First-principles data

crystal & space group & case & method & remark & result & expt. \\
\hline
Ti$_2$NbMo$_5$ & I4/mmm, no. 139 & - & r²SCAN+rVV10 & - & density of electronic states g(E) within roughly 0.4 eV on either side of the Fermi level 1.019 states/eV per atom & - \\
Ba$_3$YHf$_2$O$_9$ & P$\bar{3}$m1, no. 164 & neutral barium vacancy (site 1 of 2), 30-atom supercell, elemental reference states & DFT (PBEsol) & - & defect formation energy 9.2 eV & - \\
SrCa$_2$Au(010) & Pnma, no. 62 & thickness t = 5.0 Å & r2SCAN meta-GGA & - & density of electronic states g(E) within roughly 0.2 eV on either side of the Fermi level 0.883 states/eV per atom & - \\
yttrium orthotantalate(100) & Pmn2$_1$, no. 31 & thickness t = 5.3 Å & HSE06 hybrid DFT & - & mean distance to the closest neighbouring atom 1.905 angstrom; film thickness (nucleus to nucleus) 5.207 angstrom; minimum nearest-neighbour distance 1.757 angstrom & - \\
Mn$_3$ReO$_6$(010) & P2$_1$/c, no. 14 & thickness t = 10.5 Å & DFT (PBEsol) & not the ground state; doubtful: the cell isn't fully relaxed & vacuum work function 4.8 eV & - \\
Cs2BaSn2S4 & C2/m & (010) surface, 8.3 Å film & HSE06 hybrid DFT & - & EA 1.7 eV & - \\
hexagonal tungstic oxide & P6/mmm, no. 191 & titanium on the tungsten site, 11.1% Ti substitution & DD-r²SCANH & - & calculated widest DOS gap near the Fermi level E$_F$ 1.155 eV; calculated energy separation between the highest filled and lowest empty states 0.244 eV; net spin magnetisation per cell 2 μ_B; maximum atom-resolved spin moment 0.440 μ_B & WO3 (hexagonal, P6/mmm): band gap = 2.74 eV (nanostructure, UV-vis diffuse reflectance) \\
Co$_2$Ga$_2$Sn & P$\bar{3}$m1, no. 164 & neutral gallium vacancy, 30-atom supercell, elemental reference states & MACE-MPA-0 (machine-learned potential) & - & defect formation energy 2.0 eV & - \\
CaScAu$_4$ & P4/mmm, no. 123 & platinum on the gold site (next to 5 Au, 4 Ca and 1 Sc), 1/16 substitution & r²SCAN+SOC & - & substitutional energy 0.2 eV & - \\
NaCuMnSe2 & Cm & neutral Se interstitial, 30-atom cell & r2SCAN meta-GGA & - & net spin magnetisation per cell 0.002 μ_B; maximum atom-resolved spin moment 4.141 μ_B & - \\
ordered Zn$_{0.9375}$Cd$_{0.0625}$S$_{0.625}$Te$_{0.375}$ & P3m1, no. 156 & middle dopant pair & r²SCANh & - & calculated widest DOS gap near the Fermi level E$_F$ 1.200 eV; calculated energy separation between the highest filled and lowest empty states 1.200 eV & - \\
Li$_{14}$Cu$_2$O$_9$ & P$\bar{3}$, no. 147 & - & HSE06 hybrid DFT & - & net spin moment 0.1 μ_B/atom & - \\
Cs$_2$Cd$_2$OSe$_2$ & P$\bar{1}$, no. 2 & - & r2SCAN meta-GGA & - & volume 30 Å^3/atom & - \\
trihafnium tetranitride & R$\bar{3}$m, no. 166 & - & DFT (PBEsol) & - & calculated E$_g$^dir 1.418 eV & Hf3N4 (cubic Th3P4 type, I-43d): band gap = 1.8 eV (nearly direct; spectroscopy combined with theory, soft X-ray spectroscopy) \\
BaPtSn3 & I4mm & neutral Pt-on-Sn antisite (9-fold site), 25-atom cell & HSEsol & - & density of electronic states g(E) within roughly 0.4 eV on either side of the Fermi level 0.320 states/eV per atom & - \\
La$_2$PtPd$_2$(001) & Immm, no. 71 & thickness t = 8.0 Å & r²SCAN+rVV10 & - & vacuum work function 2.3 eV & - \\
dicalcium manganate(010) & Pbam, no. 55 & thickness t = 9.2 Å & r²SCAN+rVV10 & - & maximum atom-resolved spin moment 2.667 μ_B & - \\
bcc elemental iron & Im$\bar{3}$m, no. 229 & substitutional manganese atom, 1/32 substitution & r2SCAN meta-GGA & - & density of electronic states g(E) within roughly 0.4 eV on either side of the Fermi level 0.786 states/eV per atom; spin polarization P close to the Fermi level -64.64 %; net spin magnetisation per cell 85.69 μ_B; maximum atom-resolved spin moment 3.433 μ_B & - \\
CsScMnBr6 & P312 & (11-20) surface, 6.8 Å film & HSE06 hybrid DFT & - & maximum atom-resolved spin moment 4.526 μ_B & - \\
Ba$_2$YAg$_3$Bi$_4$ & P$\bar{4}$m2, no. 115 & neutral bismuth vacancy (site 1 of 3), 30-atom supercell, elemental reference states & HSE06 hybrid DFT & doubtful: it includes the strain energy of another functional's geometry & defect formation energy 0.8 eV & - \\
ordered Zr$_{0.5}$Ti$_{0.5}$Si$_{0.5}$Ge$_{0.5}$(010) & Pm, no. 6 & thickness t = 5.5 Å & HSE06 hybrid DFT & doubtful & density of electronic states g(E) within roughly 0.2 eV on either side of the Fermi level 0.184 states/eV per atom & - \\
MnNbO$_4$(100) & I$\bar{4}$m2, no. 119 & thickness t = 5.8 Å & DFT (PBEsol) & - & mean distance to the closest neighbouring atom 1.855 angstrom; film thickness (nucleus to nucleus) 5.865 angstrom; minimum nearest-neighbour distance 1.718 angstrom & - \\
LuIn$_8$As$_9$ & R3m, no. 160 & long dopant–dopant distance & HSE06 hybrid DFT & - & cell parameter a 13.02 angstrom; c lattice constant 21.28 angstrom; shortest Lu–Lu distance 7.019 angstrom & - \\
quaternary Heusler MnRhCoSn(110) & - & thickness t = 6.4 Å & PBEsol+DMFT & - & largest local d moment surviving at long times in the paramagnet 3.924 μ_B; largest equal-time local magnetic moment of any d shell 4.016 μ_B & - \\
In$_2$Ga$_2$N$_3$As(11$\bar{2}$0) & R3m, no. 160 & thickness t = 8.9 Å & PET-OMat-S (machine-learned potential) & - & surface energy per unit area 0.7 J/m^2 & - \\
Ga4PBi2Sb & P-42m & - & HSE06 hybrid DFT & - & calculated band gap E$_g$ 0.0 eV & - \\
Ba3Zn2Sn3Pb & Cm & - & PET-OMAD-S (machine-learned potential) & - & E$_{form}$ -0.5 eV/atom & - \\
Fe$_4$Co$_3$(10$\bar{1}$1) & R$\bar{3}$m, no. 166 & thickness t = 10.1 Å & r2SCAN meta-GGA & - & mean distance to the closest neighbouring atom 2.374 angstrom; film thickness (nucleus to nucleus) 9.354 angstrom; minimum nearest-neighbour distance 2.282 angstrom & - \\
DyNiSb2 & P4/nmm & - & r2SCAN meta-GGA & - & density of electronic states g(E) within roughly 0.2 eV on either side of the Fermi level 1.554 states/eV per atom; spin polarization P close to the Fermi level -63.20 %; maximum atom-resolved spin moment 4.644 μ_B & - \\
SrFeCr$_2$O$_8$ & P$\bar{3}$m1, no. 164 & neutral oxygen vacancy (1-fold site), cell size N$_{atoms}$ = 36 & r²SCAN+rVV10 & - & maximum atom-resolved spin moment 3.755 μ_B & - \\
Ag$_7$Al(100) & I4/mmm, no. 139 & thickness t = 6.1 Å & r²SCAN+SOC & - & density of electronic states g(E) within roughly 0.2 eV on either side of the Fermi level 0.292 states/eV per atom & - \\
ZnInGeN3 & P21 & neutral Zn-on-Ge antisite, 36-atom cell & HSE06 hybrid DFT & doubtful: the run may have ended in a false, metastable or unconverged electronic or spin state & calculated widest DOS gap near the Fermi level E$_F$ 1.052 eV; calculated energy separation between the highest filled and lowest empty states 0.000 eV; net spin magnetisation per cell 2 μ_B; maximum atom-resolved spin moment 0.526 μ_B & - \\